Calculated properties

BEEF-vdW gives B11 ZrAg (#129) an a of 3.506 Å and a length of lattice vector c of 6.721 Å. As measured, it has a = 3.468, c = 6.603 Å (diffraction).

r²SCAN+rVV10, Reuss's bound, as under hydrostatic pressure gives magnesite (MgCO3) (R-3c) a bulk modulus B of 118 GPa. Experiment gives MgCO3 (R-3c) a bulk modulus of 103 GPa (calcite structure, powder, 300 K, high-pressure synchrotron XRD).

r²SCAN+rVV10 gives brucite Mg(OH)₂ a shear modulus (isotropic average) of 45.6 GPa, an effective isotropic Young modulus Y of 109 GPa, an isotropic Poisson ratio ν of 0.201, a C11 of 177 GPa, a C12 of 50.4 GPa and a C13 of 17.1 GPa. When it is measured, the shear modulus is 35.8 GPa (Brillouin elastic constants), the C11 is 156.7 GPa (brucite, trigonal, single crystal, 300 K, Brillouin scattering), the C12 is 44.4 GPa (brucite (CdI2-type, trigonal), single crystal, 300 K, Brillouin spectroscopy) and the C13 is 12 GPa (brucite, trigonal, single crystal, 300 K, Brillouin scattering).

BEEF-vdW predicts that TaPt3 (P21/m) has a cell volume per atom of 16.1 Å^3/atom. In the lab, it shows a volume of 15.35 Å³/atom (diffraction).

PBE0 gives CsCl-type CsAu (Pm-3m) a ΔEf of -0.28 eV atom⁻¹.

DFT-r2SCAN gives MnP-type CoP a ΔEf of -0.51 eV atom⁻¹. As measured, it has a formation enthalpy of -125.6 kJ/mol (298 K, relative to white phosphorus).

PBE0 predicts that WAl₄ (#8) has a cell volume per atom of 15.9 Å^3/atom.

DFT-HSE06 gives Cs₃Sb₂I₉ (#164) (structure relaxed with r2SCAN+rVV10) a calculated minimum direct energy gap of 1.87 eV.

revPBE predicts that bct In has a compressional wave velocity vp of 2.37 km s⁻¹, a shear wave velocity of 0.784 km s⁻¹ and a Debye temperature θD of 85.9 K. Measurements on it find a longitudinal speed of sound of 2460 m/s (tetragonal, 293 K), a transverse speed of sound of 710 m/s (A6 (tetragonal)) and a Debye temperature of 109 K (tetragonal, approximate).

PBE0 gives antifluorite K₂Se (structure relaxed with r2SCAN+rVV10) a calculated minimum direct energy gap of 3.87 eV.

DFT-PBEsol gives D023 ZrAl₃ a cell volume per atom of 17.1 Å^3/atom. Experiment gives it a volume of 17.34 Å³/atom (diffraction).

BLYP gives cubic CrN a bulk modulus B of 228 GPa. In experiments on it, the bulk modulus is 257 GPa (powder, 300 K, synchrotron X-ray diffraction in a large-volume press).

PBE+D3 gives penroseite (NiSe₂) (remark: D3 may have made this false) a magnetic moment per atom of 0.00 μB/atom.

vdW-DF-cx gives SrCd₂Sb₂ (#164) a ΔEf of -0.51 eV atom⁻¹.

PBE+D3 gives RbSc(SeO₃)₂ (#186) a cell volume per atom of 16.8 Å^3/atom. Experimentally, it has a volume of 16.57 Å³/atom (298 K, diffraction).

r²SCAN+D4 gives CoBr2 (P-3m1) a C33 of 23.1 GPa, a C44 of 5.7 GPa and a C66 of 22.6 GPa.

DFT-PBEsol gives rocksalt MgS (#225) a high-frequency dielectric constant of 5.53. In experiments on it, the electronic permittivity is 5.11 (rock-salt).

revTPSS gives zircon (ZrSiO₄) a shear modulus (isotropic average) of 100 GPa, an effective isotropic Young modulus Y of 260 GPa, an isotropic Poisson ratio ν of 0.299, a C11 of 395 GPa, a C12 of 65.8 GPa and a C13 of 147 GPa. In experiments on ZrSiO4 (I41/amd), the shear modulus is 109.3 GPa (single crystal, 295 K, Voigt-Reuss-Hill average of measured adiabatic elastic constants), the Young's modulus is 165 GPa (zircon, ceramic, 298 K), the Poisson's ratio is 0.25 (zircon, 298 K), the C11 is 423.7 GPa (zircon, single crystal, set iii of three), the C12 is 70.3 GPa (zircon, single crystal, set iii of three) and the C13 is 154.2 GPa (zircon, single crystal, set ii of three).

r²SCAN+rVV10 gives L12 FePd3 (Pm-3m) a binding energy per atom relative to free atoms of 4.72 eV atom⁻¹.

BLYP gives NaYbS2 (R-3m) a spin moment per Yb atom of 0.51 Bohr magnetons.

vdW-DF2 predicts that rock-salt ZrN (Fm-3m) has an a of 4.684 Å. In the lab, it shows a = 4.567 Å (NaCl type).

MS2 gives NaCl-type YbTe an a of 6.180 Å. Measurements on it find a = 6.34 Å (NaCl type).

r²SCANh gives L12 TiRh₃ a cell volume per atom of 13.8 Å^3/atom. In the lab, it shows a volume of 13.96 Å³/atom (diffraction).

r²SCAN+U+rVV10 with independent particles and HSE06's gap, at long wavelengths predicts that FeBr₂ (#164) (cell and atomic positions from r²SCAN+U+rVV10) has a refr. index of 2.03 and a birefringence of 0.0942.